In experiments on MnPS3 (C2/m), the ordered moment is 4.43 μB (monoclinic layered, antiferromagnetic, for Mn, neutron powder diffraction). r2SCAN+rVV10 gives manganese phosphorus trisulfide (space group C2/m) a spin moment at the Mn site of 4.33 μB.
In experiments on MnCO3 (R-3c), the ordered moment is 5 μB (calcite, for Mn). BLYP gives rhodochrosite (manganese(II) carbonate) (space group R3̄c) a spin moment at the Mn site of 4.23 μB.